Calculated properties

rSCAN gives the orthorhombic SrSbBr(100) surface [Fdd2, #43] (6.2 Å thin film) (remark: doubtful: the cells may differ in a second way, such as a distortion that only some of them made, so their differences needn't come from the stated change) a calculated band gap of 0.49 eV.
r2SCAN gives the (100) surface of Y2BiO2 [I4/mmm] (5.8 Å film) a calculated band gap of 0.00 eV. Experiment gives bulk Y2BiO2 (I4/mmm) a band gap of 0 eV (a metal, no gap).
HSE06@PBE gives an isolated sheet of 1T-HfS2 [P-3m1, #164] (1 monolayer) a calculated band gap of 2.14 eV. Experimentally, bulk HfS2 (1T, CdI2-type, P-3m1) has a band gap of 1.99 eV (300 K, optical absorption).
HSE06 predicts that rutile SnO2 [P42/mnm] has a calculated band gap of 2.40 eV. Experiment gives it a band gap of 3.8 eV (rutile, powder, UV-vis-NIR diffuse reflectance).
PBE+D3(BJ) gives trigonal ordered Ga0.5Al0.5Sb [P3m1, #156] a calculated band gap of 0.20 eV.
HSE06@PBE predicts that monoclinic SnGeSiN4 [P21/m, #11] has a calculated band gap of 2.86 eV.
PBE gives the (010) surface of ZrTa2C3 [Immm] (6.8 Å film) a calculated band gap of 0.00 eV.
PBE predicts that triclinic ordered Si0.5Ge0.5S2O6 [P-1, #2] has a calculated band gap of 3.66 eV.
PBE gives the monoclinic PdNiSi2(100) surface [P21, #4] (13.4 Å thin film) a calculated band gap of 0.00 eV.
optB86b-vdW predicts that a (001) film of NiGe (about 9 Å thick) has a calculated band gap of 0.00 eV.
HSE06@PBE predicts that a sheet of WMoTe4 [Pmma] (1 layer) has a calculated band gap of 1.62 eV.
WC gives the orthorhombic VW2Si6(110) surface [Immm, #71] (8.8 Å thin film) a calculated band gap of 0.00 eV.
HSE06@PBE predicts that an isolated sheet of rhombohedral Bi2Te3 [R-3m, #166] (2 monolayers) has a calculated band gap of 0.83 eV. Measurements on Bi2Te3 (rhombohedral tetradymite, R-3m) find a band gap of 0.14 eV (film, 10 layers, 300 K, ARPES).
HSE06 predicts that monoclinic ordered Na0.75Li0.25VO3 [C2, #5] has a calculated band gap of 4.70 eV.
PBE predicts that cubic SnPbFeTaO6 [F-43m, #216] (remark: not the ground state; doubtful: the gap is so narrow that the bands may be crossed or inverted) has a calculated band gap of 0.14 eV.
PBE0@PBE predicts that In2Al2PAs3 [Cm] has a calculated band gap of 2.24 eV.
r2SCAN+rVV10 gives the tetragonal Cs2CdF4(001) surface [I4/mmm, #139] (22.3 Å thin film) a calculated band gap of 4.62 eV.
r2SCAN predicts that the monoclinic ordered Cd0.25Hg0.25Zn0.5S(010) surface [Cm, #8] (7.9 Å thin film) has a calculated band gap of 2.22 eV.
PBE gives the orthorhombic PtPdCo2(110) surface [Pmmm, #47] (4.4 Å thin film) a calculated band gap of 0.00 eV.
HSE06@PBE predicts that an isolated sheet of trigonal ordered Sn0.75Ge0.25SSe [P3m1, #156] (1 monolayer) has a calculated band gap of 1.19 eV.
HSE06@PBE predicts that the rhombohedral ordered Mg0.5Zn0.5Te(11-20) surface [R3m, #160] (4.4 Å thin film) has a calculated band gap of 3.41 eV.
r2SCAN gives the monoclinic ordered Sc0.5Al0.5N(010) surface [Cm, #8] (10.1 Å thin film) a calculated band gap of 2.89 eV.
r2SCAN predicts that the tetragonal LiInO2(100) surface (10.8 Å thin film) has a calculated band gap of 2.40 eV. Measurements on bulk LiInO2 (tetragonal, I41/amd) find a band gap of 4.0 eV (powder, UV-vis diffuse reflectance).
r2SCAN predicts that the tetragonal ordered ZnSe0.5Te0.25S0.25(100) surface [I-42m, #121] (11.4 Å thin film) has a calculated band gap of 1.05 eV.
PBE predicts that the rhombohedral CdSnO3(11-20) surface (8.2 Å thin film) has a calculated band gap of 1.25 eV. Experiment gives bulk CdSnO3 (ilmenite, R-3) a band gap of 3.07 eV.
HSE06 gives the orthorhombic TiSiO4(100) surface [Cmmm, #65] (12.6 Å thin film) a calculated band gap of 2.87 eV.
GW (G0W0 from PBE) predicts that tetragonal PbTiO3 [P4mm, #99] has a calculated band gap of 3.30 eV.
PBEsol predicts that a sheet of ScBiSb2Te6 has a calculated band gap of 0.84 eV.
PBE+D3 gives rhombohedral ordered KCl0.6Br0.4 [R-3m, #166] a calculated band gap of 4.71 eV.
HSE06@PBE predicts that the tetragonal LiGaO2(001) surface [P41212, #92] (8.0 Å thin film) has a calculated band gap of 4.37 eV. Experimentally, bulk LiGaO2 (Pna21) has a band gap of 5.2 eV.
HSE06@PBE predicts that layered hexagonal AlN has a calculated band gap of 4.70 eV. In the lab, AlN (phase not stated) shows a band gap of 6.2 eV (298 K, second group's measurement, ±0.1 eV, optical absorption).
HSE06 gives Li3PSe4 [I-42m] a calculated band gap of 2.89 eV.